Calculated properties

K4 N1 O11 Sb2 Ta2 (space group Amm2), dopants close together by B3LYP → calculated gap between the highest occupied and lowest unoccupied levels 1.649 eV, net spin magnetisation per cell 2 μ_B, largest local spin magnetic moment μ$_{spin}$ 0.799 μ_B
InAu$_{3}$O$_{2}$ (indium gold oxide) (space group R$\bar{3}$m), (0001) surface, thickness t = 6.8 Å by SevenNet-l3i5 (machine-learned potential) → surface energy σ 0.11 J m-2
Pb2SSe (space group P3m1), (11-20) surface, 7.6 Å film by HSE06@PBE → calculated min. direct gap 2.294 eV; vs measured: bulk PbS0.5Se0.5 (alloy, Fm-3m): band gap = 0.33 eV (300 K)
TiTaAlC (titanium tantalum aluminum carbide) (space group P$\bar{3}$m1), Zn$_{Al}$, 1 of 8 replaced by DFT-PBEsol (remark: doubtful: it includes the strain energy of another functional's geometry) → substitution energy 0.58 eV
TlYS$_{2}$ (thallium yttrium sulfide) (space group R$\bar{3}$m), (11$\bar{2}$0) surface, thickness t = 7.9 Å by DFT (r2SCAN) → mean NN distance 2.741 angstrom, film thickness measured between the outermost atomic centers 6.072 angstrom, separation of the closest pair of atoms 2.588 angstrom
Hf5 N8 Si1 (space group F$\bar{4}$3m) by DFT (LDA) → calculated largest gap near E$_{F}$ 0.942 eV, calculated gap between the highest occupied and lowest unoccupied levels 0.942 eV
H2NiO2 (space group P-3m1) by r²SCAN+rVV10 → length of lattice vector a 3.113 angstrom, cell length c 4.429 angstrom, ρ 4.140 g/cm³, mean NN distance 1.187 angstrom, mean interlayer spacing ⟨d⟩ 4.429 angstrom; vs measured: a = 3.117, c = 4.595 Å, density = 3.946 g/cm³ (β)
CsKAg4Cl4IBr (space group Pm) by AM05 → electron effective mass 0.48 mₑ